Computed values

[HSE06] AuBSe2 (space group P3m1): calculated band gap = 0.0 eV
[PW91] Bi2Te3 (bismuth(III) telluride), two-dimensional (2D) nanosheet, biaxially strained in plane by -1% (remark: doubtful: the k-points may have missed a band edge, or a crossing of bands): calculated band gap = 1.1 eV
[r²SCAN] ordered Sn0.5Ge0.5Te (space group R-3m), -1% [11-20] uniaxial strain: calculated band gap = 0.0 eV
[GLLB-SC] ilmenite cadmium metastannate, ε_biax = -1.5% in the (0001) plane: calculated band gap = 3.1 eV [experiment: unstrained CdSnO3 (ilmenite, R-3): band gap = 3.07 eV]
[PBE+D3(BJ)] H2HgO4Sn (space group Pmc21), ε_biax = +2% in the (001) plane: calculated band gap = 0.3 eV
[PBE] ordered Sc2Se1.5Te1.5 (space group C2): calculated band gap = 0.7 eV
[PBE] FeSSe (space group Pmn21), +2.4% biaxial (100) strain at constant perpendicular cell length: calculated band gap = 0.5 eV
[HSE06@PBE] Janus SnSSe (space group P3m1), +1.5% biaxial strain in the (0001) plane, other dimensions held: calculated band gap = 1.4 eV [experiment: SnSSe (alloy, P-3m1): band gap = 1.59 eV (nanostructure, diffuse reflectance)]
[PBE] α-quartz-type gallium orthoarsenate (space group P3121): calculated band gap = 3.2 eV
[PBEsol] Ba3O9SnZr2 (space group Cmmm): calculated band gap = 3.3 eV
[revPBE] Pt2PdTiSi4 (space group Pm): calculated band gap = 0.0 eV
[PBE+D3] O-form phosphorus(V) oxide: calculated band gap = 5.2 eV [experiment: P2O5 (amorphous): optical gap = 8.6 eV (UV absorption edge)]
[HSE06] AgCsI6InRb (space group F-43m): calculated band gap = 0.0 eV
[B3LYP] Cu2S2Se2W (space group P2), uniaxially strained by +4.5% along [010], zero transverse strain: calculated band gap = 2.2 eV
[HSE06@PBE] BiLaO3 (space group R3c), uniaxially strained by +2% along [0001], zero transverse strain: calculated band gap = 4.3 eV
[HSE06] RbNbO3 (rubidium niobate) (space group P4mm), at the lattice parameters of KNbO3: calculated band gap = 2.7 eV
[PBE] Ba2CdGeO5 (space group Pmm2): calculated band gap = 0.0 eV
[optB88-vdW] CrFe3Ge8 (space group C222): calculated band gap = 0.0 eV
[PBE0] cubic caesium antimonide, under 1 GPa: calculated band gap = 2.0 eV [experiment: Cs3Sb (DO3, Fm-3m) at ambient pressure: band gap = 1.6 eV]
[LDA] GaBP2 (space group P3m1), +2% biaxial strain in the (0001) plane, other dimensions held: calculated band gap = 0.4 eV
[GW (G0W0 from PBEsol)] 2H-aluminium nitride, ε_biax = +0.75% in the (0001) plane: calculated band gap = 5.8 eV [experiment: unstrained AlN (P63mc): band gap = 6.3 eV (direct)]
[HSE06@PBE] GeS (germanium(II) sulfide), two-dimensional (2D) nanosheet: calculated band gap = 2.4 eV
[PBE0@PBE] Na2TaNbO6 (space group R3), +1.5% shear strain between [1-100] and [0001] (remark: doubtful: the k-points may have missed a band edge, or a crossing of bands): calculated band gap = 7.0 eV
[PBE+D3(BJ)] PtTe (space group P63/mmc): calculated band gap = 0.0 eV [experiment: PtTe (orthorhombic): band gap = 0 eV (a metal, no gap)]